Simulation summary

Calculations on YCuSe2 (space group C2/m) with GGA-PBEsol yield a volume of 22 Å³/atom. Calculations on monoclinic Ta-Cu compound Ta5Cu (space group No. 12) with BEEF-vdW yield a volume of 17 Å³/atom. With MEAM (force field), we obtain for orthorhombic SiC (space group No. 44) (at a pressure of 10 GPa) a volume of 10 Å³/atom. Experiment gives SiC (R3m) at ambient pressure a volume of 10.33 Å³/atom (diffraction). With GGA-PBEsol, we obtain for monoclinic HfTiRuPtSb2 (space group No. 9) (+1.6% [010] uniaxial strain) a volume of 20 Å³/atom. With r²SCAN, we obtain for tetragonal Rb2NbSeBrCl4 (space group No. 107) a volume of 30 Å³/atom. Calculations on monoclinic CsLiSnBr4Cl2 (space group No. 5) with rev-vdW-DF2 yield a volume of 36 Å³/atom. With r²SCAN, we obtain for tetragonal CaPd2PAs (space group No. 107) a volume of 18 Å³/atom. Calculations on tetragonal NiAgTe (nickel silver telluride) (space group No. 129) with r²SCAN yield a volume of 19 Å³/atom. Calculations on hexagonal La-Pt-Sn compound LaPtSn (space group No. 187) with rev-vdW-DF2 yield a volume of 25 Å³/atom. Measurements on LaPtSn (Pnma) find a volume of 23.63 Å³/atom (diffraction). Calculations on tetragonal Ba-Mg-Al compound BaMgAl3 (space group No. 119) (+2% [100] uniaxial strain) with PBEsol+D3(BJ) yield a volume of 24 Å³/atom. With GGA-PBEsol, we obtain for Ga7NP3Bi3 (space group R3m) a volume of 23 Å³/atom. With OFR2, we obtain for monoclinic Na2HOBr (space group No. 11) a volume of 16 Å³/atom. Calculations on chalcopyrite ZnGeAs2 (at a pressure of 2 GPa) with MACE-MPA-0 (machine-learned potential) yield a volume of 23 Å³/atom. Measurements on ZnGeAs2 (I-42d) at ambient pressure find a volume of 22.40 Å³/atom (diffraction). Calculations on rhombohedral Lu-Ir-Ga compound Lu2Ir3Ga (space group No. 166) with PET-OMat-S (machine-learned potential) yield a volume of 18 Å³/atom. With GGA-PBEsol, we obtain for monoclinic NaSbSe3 (space group No. 12) a volume of 28 Å³/atom. With GGA-PBEsol, we obtain for tetragonal Ti-Co-Pt compound TiCo2Pt (space group No. 123) (remark: doubtful: the cells may be in different spin or electronic states, so their differences needn't come from the stated change) a volume of 12 Å³/atom. Calculations on tetragonal HfSiO4 (space group No. 141) with r2SCAN0 yield a volume of 11 Å³/atom. In experiments on it, the volume is 10.73 Å³/atom (diffraction). Calculations on LiCa4B3N6 (space group Im-3m) with PET-OMat-S+D3(BJ) (machine-learned potential) yield a volume of 13 Å³/atom. Experimentally, it has a volume of 12.86 Å³/atom (diffraction). Calculations on ZrTi2GeO8 (space group Pmmm) with r2SCAN+SOC yield a volume of 11 Å³/atom. Calculations on BaSrAsI (space group R3m) (+0.8% biaxial strain in the (11-20) plane) with vdW-DF2 yield a volume of 42 Å³/atom. Calculations on orthorhombic V-Cu compound V3Cu (space group No. 65) (at a pressure of 10 GPa) with LDA yield a volume of 12 Å³/atom. With HSE, we obtain for tetragonal ZrGeTe (space group No. 129) a volume of 21 Å³/atom. As measured, it has a volume of 21.42 Å³/atom (diffraction). Calculations on monoclinic Cu2CdSnSSe3 (space group No. 8) with HSE yield a volume of 24 Å³/atom. Calculations on RhZn (space group Pm-3m) with GGA-PBEsol yield a volume of 13 Å³/atom.